According to r2SCAN+D3(BJ), orthorhombic La₄Te₃SeCl₄ [Fmm2, orthorhombic] has an electron effective mass m* of 1.42 mₑ.

According to DFT (PBEsol), tetragonal Rh₂PtSn [P4/mmm, tetragonal] has a lowest optical-branch frequency at the BZ center (negative for an imaginary mode) of 112.6 cm⁻¹, an ab-plane electron-phonon resistivity at 300 K of 21.37 μΩ·cm, a 300 K lattice-scattering resistivity along c of 17.27 μΩ·cm, a dimensionless electron–phonon coupling λ_el-ph of 0.421 and an electron MFP at 300 K of 5.136 nm.

At the PET-OMat-S+D3(BJ) (machine-learned potential) level, wurtzite AlN [P63mc] shows an atomic volume of 10.4 Å³/atom. When it is measured, the volume is 10.43 Å³/atom (diffraction).

At the r2SCAN meta-GGA level, orthorhombic YZrB₄ [Immm, orthorhombic] shows a dimensionless electron–phonon coupling λ_el-ph of 0.251 and an electron MFP at 300 K of 16.60 nm.